Calculated properties

According to MACE-MPA-0 (machine-learned potential), rock-salt NiO ((110)-plane biaxial strain: -2%) has a mean atomic volume of 9.3 A^3/atom. In the lab, unstrained NiO (Fm-3m) shows a volume of 9.08 Å³/atom (diffraction).
At the r2SCAN level, orthorhombic TiRu3Al6 in Amm2 (under 20 GPa pressure) shows a computed E_g of 0.00 eV.
According to LDA, Li2ScYS4 in C2/m has a computed E_g of 1.53 eV.
According to MACE-MPA-0 (machine-learned potential), tetragonal BaFe2PSb in I4mm has an elastic constant C44 of 55.72 GPa.
According to AM05, B2 CoAl in Pm-3m has a mean atomic volume of 11.3 A^3/atom.
According to r2SCAN, orthorhombic WMoC2 in Pmm2 (shear strain of +2.25% between the [100] and [010] directions) has an average DOS within approximately ±0.2 eV of the Fermi level of 0.173 states/eV per atom, a mean carrier speed at the Fermi energy of 5.064 10⁵ m/s, an energy difference ΔE with respect to the unstrained lattice of 4.776 meV atom⁻¹ and a shearing stress of 6.517 GPa.
According to PBEsol, B2 FeSi has a mean carrier speed at the Fermi energy of 2.042 10⁵ m/s and a ΔE relative to P213 of 7.96 meV atom⁻¹.
At the PBE+D3(BJ) level, GaSe in P-6m2 (+1.2% uniaxial strain along [11-20]) shows a unit-cell edge length c of 15.80 angstrom, a mass density of 5.025 g/cm^3, an average nearest-neighbor distance ⟨d_NN⟩ of 2.460 angstrom, a distance from selenium to the closest atom in its first coordination shell of 2.476 angstrom, a maximum distance from Se to its first-shell neighbors of 2.485 angstrom and a mean transverse strain ε_trans of -0.290 %. In the lab, unstrained GaSe (hexagonal, layered) shows a density of 5.03 g/cm³. In the lab, unstrained GaSe (ε (2H), P-6m2) shows a = 3.755, c = 15.946 Å.
According to PBEsol, Na2LiAlH6 in Fm-3m (+2% uniaxial strain along [110]) has a min. optical phonon freq. at Γ (imag. as negative) of -302.5 cm^-1, an average high-frequency dielectric constant of 3.760 and an isotropically averaged refractive index n(λ → ∞) of 1.939.
At the PBEsol level, cubic Rh in Fm-3m shows a mean atomic volume of 13.5 A^3/atom. Experimentally, it has a volume of 13.75 Å³/atom (diffraction).
According to MACE-MPA-0 (machine-learned potential), hexagonal Ti4ZnPbC2 in P-6m2 has an elastic constant C44 of 72.49 GPa.
According to Stillinger-Weber (force field), monoclinic Cd10SSe9 in Cm (remark: without LO-TO splitting) has a top zone-centre optical mode of 351 cm^-1.
According to r2SCAN, TaCo2Al in P4/mmm has an average DOS within approximately ±0.2 eV of the Fermi level of 0.663 states/eV per atom and a mean carrier speed at the Fermi energy of 3.970 10⁵ m/s.
At the r2SCAN level, monoclinic MoZr4N5 in C2/m (keeping the HfZr4N5 lattice) shows an average DOS within approximately ±0.2 eV of the Fermi level of 0.433 states/eV per atom.
At the LDA level, YSi2 in P6/mmm (+3% biaxial strain in the (0001) plane, other dimensions held) shows an average DOS within approximately ±0.2 eV of the Fermi level of 0.598 states/eV per atom, an energy difference ΔE with respect to the unstrained lattice of 23.14 meV atom⁻¹ and a mean in-plane stress σ_∥ (positive = tensile) of 6.457 GPa.
At the r2SCAN level, ScInGa2O6 in P-3m1 shows a mean atomic volume of 11.2 A^3/atom.
At the LDA level, Y6InGaN8 in C2/m shows a mass density of 6.542 g/cm^3, an average nearest-neighbor distance ⟨d_NN⟩ of 2.335 angstrom, a lattice parameter a of 21.50 angstrom, a length of lattice vector b of 3.372 angstrom, a unit-cell edge length c of 5.836 angstrom and a cell angle beta (conventional cell) of 95.13 degrees.
According to PBEsol, rhombohedral Si2GeSn in R3m (shear strain of +1.5% between the [11-20] and [0001] directions) has an average nearest-neighbor distance ⟨d_NN⟩ of 2.448 angstrom, a distance from silicon to the closest atom in its first coordination shell of 2.397 angstrom and a maximum distance from Si to its first-shell neighbors of 2.594 angstrom.
According to PBEsol, tetragonal Ba2TaSnO6 in P4/mmm ((001)-plane biaxial strain: +1.5%) has an average DOS within approximately ±0.4 eV of the Fermi level of 0.164 states/eV per atom and a mean in-plane stress σ_∥ (positive = tensile) of 4.980 GPa.
At the PBE+D3(BJ) level, monoclinic WMoTe4 in P21/m (+2.4% [100] uniaxial strain) shows a mean atomic volume of 24.5 A^3/atom.
According to PBE+U, monoclinic BiCrO2F2 in C2/c has a computed E_g sampled on the k-grid (possibly larger than the full-zone gap, set to 0 when less than 0.1 eV) of 2.03 eV.
At the revPBE level, orthorhombic SrNiOS in Pmmm shows a mean atomic volume of 18.9 A^3/atom.
According to HSE06+SOC, a sheet of SnSSe has a computed minimum direct band gap of 2.090 eV.
At the PBEsol level, monoclinic ScCu2InO4 in C2/m ((100)-plane biaxial strain: +1.2%) shows an energy difference ΔE with respect to the unstrained lattice of 1.972 meV atom⁻¹ and a mean in-plane stress σ_∥ (positive = tensile) of 2.224 GPa.
According to HSE06, monoclinic In5P3As2 in Cm has a computed minimum direct band gap of 0.924 eV. In experiments on In5P3As2 (alloy, F-43m), the band gap is 0.93 eV (film, 4 K, photoluminescence).
At the PBEsol level, orthorhombic In2NP in Pmc21 (remark: without LO-TO splitting) shows a top zone-centre optical mode of 513 cm^-1.
At the r2SCAN level, trigonal CoNi2Si6 in P-3m1 shows an average DOS within approximately ±0.2 eV of the Fermi level of 0.165 states/eV per atom.
According to r2SCANh, Ca3AsSb in Pm-3m (on the lattice of Ca3AsBi) has a computed E_g of 1.40 eV.
According to RPBE+U, a sheet of CrOCl has a max. atomic spin moment m_s of 3.019 μB.
According to rigid-ion Morse (force field), tetragonal SrCaZrTiO6 in P-42c has a relative energy E_rel (reference: I-4 ordering) of 10.35 meV atom⁻¹.
At the PBE+U level, K4Na2Ni2O5 in P42/mnm shows a net spin moment of 0.00 Bohr magnetons per atom.
At the SevenNet-l3i5 (machine-learned potential) level, tetragonal Zr2TiN2O in I4/mmm (remark: without LO-TO splitting) shows a top zone-centre optical mode of 565 cm^-1.